- La3Y3P2As4 [C2], +3% uniaxial strain along [010]: DFT-PBEsol cell volume per atom 25.8 Å3/atom
- Mn2NiAl2B2 [Cmmm]: DFT-PBEsol cell volume per atom 9.8 Å3/atom
- CaCuAuSn2 [P1]: DFT-PBEsol cell volume per atom 22.4 Å3/atom
- rhombohedral B<sub>5</sub>P<sub>2</sub>AsSb<sub>2</sub> [R3m], R3m ordered phase, 0% dissimilar pairs: DFT (r2SCAN) cell volume per atom 14.6 Å3/atom
- ScCr2Ge2 [I4/mmm], -1% biaxial strain in the (001) plane: hybrid DFT (HSE06) cell volume per atom 17.1 Å3/atom
- tetragonal TiMnCo<sub>6</sub> [P4/mmm]: DFT (r2SCAN) (remark: doubtful) cell volume per atom 11.7 Å3/atom
- rhombohedral Cs<sub>3</sub>In<sub>3</sub>As<sub>2</sub> [R-3m]: DFT-PBEsol cell volume per atom 33.5 Å3/atom
- V2ReS3Se3 [Cm]: rVV10 cell volume per atom 19.2 Å3/atom
- CaCu2Sn2 [I4/mmm]: DFT-PBEsol cell volume per atom 20.9 Å3/atom
- cubic NbV<sub>4</sub>Rh [F-43m]: DFT (r2SCAN) cell volume per atom 14.2 Å3/atom
- monoclinic Ag<sub>2</sub>SbGaTe<sub>4</sub> [C2]: DFT (r2SCAN) cell volume per atom 34.0 Å3/atom
- ZnGaSnSb3 [Imm2]: DFT (LDA) cell volume per atom 30.0 Å3/atom
- hexagonal Zr<sub>3</sub>Ru<sub>3</sub>GeSi<sub>2</sub> [P-62m]: SevenNet-0 (machine-learned potential) cell volume per atom 16.5 Å3/atom
- monoclinic AlB<sub>2</sub>N<sub>3</sub> [Cm]: r²SCAN+rVV10 cell volume per atom 9.1 Å3/atom
- Sn3In2Se3Te3 [C2/m]: MACE-MPA-0 (machine-learned potential) cell volume per atom 29.7 Å3/atom
- trigonal BaSi2 [P-3m1], -0.75% biaxial strain in the (11-20) plane: DFT-PBEsol cell volume per atom 24.2 Å3/atom; vs experiment: unstrained BaSi2 (P-3m1): volume 25.20 Å³/atom (diffraction)
- C6H6Cl6FeO9Ru2 [P-1], at 0.5 GPa: rVV10 cell volume per atom 15.3 Å3/atom; vs experiment: C6H6Cl6FeO9Ru2 (P-1) at ambient pressure: volume 16.04 Å³/atom (120 K, diffraction)
- trigonal FeC<sub>6</sub>Sn<sub>2</sub>N<sub>6</sub> [P-3]: rev-vdW-DF2 cell volume per atom 15.5 Å3/atom
- rhombohedral ZrTiPd<sub>2</sub>Si<sub>2</sub> [R3m], under biaxial strain of +0.8% in the (11-20) plane: DFT-PBEsol cell volume per atom 17.5 Å3/atom
- rhombohedral Hf<sub>5</sub>Ga<sub>2</sub>B<sub>3</sub> [R-3m]: DFT-PBEsol cell volume per atom 16.4 Å3/atom
- PdNi [Cmcm], spins alternating (001) planes: DFT (r2SCAN) cell volume per atom 13.2 Å3/atom
- orthorhombic Fe<sub>3</sub>Ir<sub>3</sub>Co<sub>8</sub> [Cmmm]: DFT (r2SCAN) (remark: doubtful) cell volume per atom 12.0 Å3/atom
- ZnSiP2 [Pna21], -1.5% uniaxial strain along [100]: DFT-PBEsol cell volume per atom 18.6 Å3/atom
- tetragonal YLu<sub>5</sub>Ru<sub>4</sub>Ni<sub>2</sub> [I4/mmm]: SevenNet-0 (machine-learned potential) cell volume per atom 18.5 Å3/atom
- rhombohedral MgHgBe<sub>2</sub>Te<sub>4</sub> [R3m]: DFT-PBEsol cell volume per atom 27.6 Å3/atom
- Ru3Si [Fm-3m]: TM cell volume per atom 13.4 Å3/atom
- Au3AgPb4 [R3m]: DFT (LDA) cell volume per atom 22.8 Å3/atom
- trigonal Cd<sub>5</sub>ZnSe<sub>5</sub>Te [P3]: DFT-PBEsol cell volume per atom 28.1 Å3/atom
- Nb5Ag [Cmmm], -0.8% uniaxial strain along [001]: SevenNet-l3i5 (machine-learned potential) cell volume per atom 18.2 Å3/atom
- orthorhombic Ga<sub>2</sub>PN [Pmc2<sub>1</sub>]: GAM cell volume per atom 16.2 Å3/atom
- CdZnO2 [Pmmm], at 8 GPa: r²SCAN+D3(BJ) cell volume per atom 10.8 Å3/atom
- rhombohedral Li<sub>3</sub>TeS<sub>3</sub>F [R3m]: SevenNet-l3i5 (machine-learned potential) cell volume per atom 21.8 Å3/atom